Computed values

We ran r2SCAN meta-GGA on cubic lutetium dihydride and found that its mean atomic volume is 10.4 Å³ per atom. Experiment gives LuH2 (Fm-3m) a volume of 10.62 Å³/atom (diffraction).